SevenNet-0 (machine-learned potential) predicts that c-boron phosphide has an atomic volume of 11.6 Å3/atom. In the lab, it shows a volume of 11.68 Å³/atom (diffraction).

AM05 predicts that FeAl (Pm-3m) has a magnetization M of 0.35 μB/atom.

r²SCAN predicts that GaAl2BN4 (I-4) (at 3 GPa) has an atomic volume of 9.3 Å3/atom.

r²SCAN+D3(BJ) gives InSeS (P21/c) a conduction-band effective mass of 0.47 m₀.

AM05 gives C$_2$Sc (P6/mmm) (lattice fixed to that of ScB$_2$) a computed E$_{gap}$ of 0.00 eV.

PET-OMAD-S (machine-learned potential) gives BaIn2S2Se2 (Cccm) an atomic volume of 29.2 Å3/atom.

r²SCAN predicts that HfOZr$_3$ (Pm$\bar{3}$m) has a ΔH$_f$ of -1.19 eV atom⁻¹.

r²SCAN predicts that F$_6$VZn (R$\bar{3}$m) has a softest optical mode frequency at q = 0 (negative if unstable) of -136.1 cm⁻¹.

rVV10 predicts that Bi$_2$Ge$_2$Se$_3$Te$_3$ (Cm) has a ΔH$_f$ of -0.22 eV atom⁻¹.

HSE predicts that B$_8$LuSc$_3$ (P6/mmm) has a computed E$_{gap}$ of 0.00 eV.

LDA (VWN) gives BaGe$_2$Te$_3$ (P$\bar{3}$m1) a computed E$_{gap}$ of 1.01 eV.

GGA-PBEsol predicts that CN$_3$Zr$_4$ (I4/mmm) has a DOS within ~0.2 eV of E$_F$ of 0.290 states/eV per atom, a Voigt–Reuss–Hill shear modulus of 171.5 GPa, an aggregate Young's modulus Y (VRH) of 421.9 GPa, a second-order elastic constant C$_{11}$ of 568.6 GPa, a second-order elastic constant C$_{12}$ of 112.2 GPa and a second-order elastic constant C$_{13}$ of 108.1 GPa.

HSE gives AlMo (Fd$\bar{3}$m) (remark: doubtful) an avg. Fermi velocity v$_F$ of 5.580 10⁵ m/s.

HSE predicts that AsSbSr$_3$ (Pmmn) (lattice fixed to that of Sr$_3$AsBi) has a computed E$_{gap}$ of 1.44 eV.

GGA-PBEsol gives CuS$_3$Sr$_2$ (Immm) (lattice fixed to that of Ba$_2$CuS$_3$) a softest optical mode frequency at q = 0 (negative if unstable) of 66.28 cm⁻¹.

SOGGA11 gives HfPtRhZn (I$\bar{4}$m2) a product of resistivity and electron mean free path in the ab plane of 43.27 10⁻¹⁶ Ω m² and a product of resistivity and electron mean free path along the c direction of 6.159 10⁻¹⁶ Ω m².

HSE predicts that Br$_5$Cs$_2$IZr (I4mm) (+0.8% equibiaxial strain in (100)) has a computed E$_{gap}$ of 3.38 eV.

GGA-PBEsol gives Sn5Pb4Si3 (P3m1) a ΔH$_f$ of 0.29 eV atom⁻¹.

PBEsol+D3 predicts that CaOCl (C2/m) (remark: doubtful) has a conduction-band effective mass of 1.34 m₀.

rVV10 gives FIrS (P3m1) (under 6 GPa pressure) an atomic volume of 14.6 Å3/atom.

r²SCAN+rVV10 gives Sc4Ag4Al3Ga (Imm2) a ΔH$_f$ of -0.42 eV atom⁻¹.

HSE gives Sn$_3$Zn$_7$ (C2/m) a DOS within ~0.2 eV of E$_F$ of 0.299 states/eV per atom.

mBEEF gives BLaNNi (P4/nmm) (remark: doubtful: it includes the strain energy of another functional's geometry) a ΔH$_f$ of -1.01 eV atom⁻¹.

PET-MAD-S 1.6 (machine-learned potential) gives Cu2HgSiSeS3 (Cm) a v$_t$ (polycrystal) of 2.202 km s⁻¹ and a Debye temperature from elastic constants of 270.8 K.

SevenNet-0 (machine-learned potential) predicts that As$_3$Ga$_3$InN (Pm) (+1% equibiaxial strain in (010)) has a softest optical mode frequency at q = 0 (negative if unstable) of 41.19 cm⁻¹.

HSE06+BSE gives AuBa$_2$O$_6$Y (Fm$\bar{3}$m) a binding energy E$_{bind}$ of the lowest momentum-direct exciton of 1.085 eV.

MACE-MPA-0 (machine-learned potential) gives Ca$_2$CuO$_4$ (I4/mmm) a bulk elastic modulus of 118 GPa.

AM05 predicts that NbRuTaV (Imma) (remark: doubtful: it includes the strain energy of another functional's geometry) has a mixing enthalpy with respect to P4/mmm Ta$_2$NbRu and P4/mmm V$_2$NbRu of 41.49 meV atom⁻¹.

r²SCAN+D3(BJ) gives Br$_4$Cu$_2$I$_2$Te (P$\bar{1}$) a calculated density of 4.973 g/cm^3, an average distance from each atom to its closest neighbor of 2.423 angstrom, an a of 6.841 angstrom, a unit cell dimension b of 7.015 angstrom, a unit-cell parameter c of 7.566 angstrom and an average Br nearest-neighbor distance of 2.348 angstrom.

DFT-LDA gives AsB$_4$PSb$_2$ (R3m) (uniaxial strain ε = -0.5% along [11$\bar{2}$0]) an energy difference ΔE with respect to the unstrained lattice of 0.316 meV atom⁻¹ and a σ (uniaxial, tension positive) of -1.310 GPa.

r²SCAN predicts that O$_5$Sc$_2$Sr$_2$ (C2/m) has a hole effective mass (harmonic mean over directions) of 1.457 m₀.

PET-OMat-S (machine-learned potential) predicts that AgRhCu3 (P2/m) has a bulk elastic modulus of 142 GPa.